At the PET-MAD-S 1.6 (machine-learned potential) level, NaInS2 [R-3m] (+1% biaxial strain in the (0001) plane) shows a volume of 21.3 Å³/atom. Experiment gives unstrained NaInS2 (R-3m) a volume of 20.76 Å³/atom (diffraction).

At the MEAM (force field) level, Cu3Ni [I4/mmm] (-2% uniaxial strain along [100]) shows a volume of 11.5 Å³/atom.

At the rev-vdW-DF2 level, TaMoSe4 [P-6m2] (+1.6% uniaxial strain along [11-20]) shows a volume of 21.5 Å³/atom.

According to PET-OMAD-S (machine-learned potential), KCuH3 [I4/mcm] (+1.5% biaxial strain in the (001) plane) has a volume of 11.4 Å³/atom.

According to GFN1-xTB (tight binding), ordered Sn0.3Ge0.7 [R3m] (+2.25% biaxial strain in the (0001) plane) has a volume of 27.5 Å³/atom.

At the DFT-LDA level, potassium iodide (KI) [Fm-3m] (at 1.5 GPa) shows a volume of 36.9 Å³/atom. Experiment gives KI (Fm-3m) at ambient pressure a volume of 44.09 Å³/atom (diffraction).

According to rev-vdW-DF2, chromium sulfur bromide (CrSBr) [Pmmn] (at 4 GPa) has a volume of 19.8 Å³/atom.

According to DFT (PBE), SnCSi6 [R3m] (+1% biaxial strain in the (0001) plane) has a volume of 19.4 Å³/atom.

At the DFT-LDA level, Cu2HgBr4 [I-42m] shows a volume of 24.9 Å³/atom.

According to PET-OMAD-S (machine-learned potential), In2CS [P3m1] has a volume of 20.6 Å³/atom.

According to DFT (PBEsol), Cs2AuF4 [I4/mmm] has a volume of 21.6 Å³/atom.

According to r2SCAN meta-GGA, Ba2ZrSnO6 [P4/mmm] has a volume of 14.5 Å³/atom.